| Crystal | Symmetry | Functional | Result | experiment |
|---|---|---|---|---|
| β-cristobalite-type GeO2 | I-42d | PBEsol | lowest optical phonon at the zone centre (negative if imaginary) 140.3 cm⁻¹; mean electronic relative permittivity 2.792; long-wavelength refractive index (mean over directions) 1.671; birefringence (extraordinary less ordinary index) 0.012 | GeO2 (P42/mnm): electronic permittivity 4.4 (along c); GeO2 (hexagonal, P3121): size of the birefringence 0.04; GeO2 (phase not stated): refractive index 1.708 (at 589 nm, 4-coordinate polymorph) |
| SnSe | P63/mmc | rev-vdW-DF2 | volume 27.7 Å³/atom | SnSe (Fm-3m): volume 27.27 Å³/atom (diffraction) |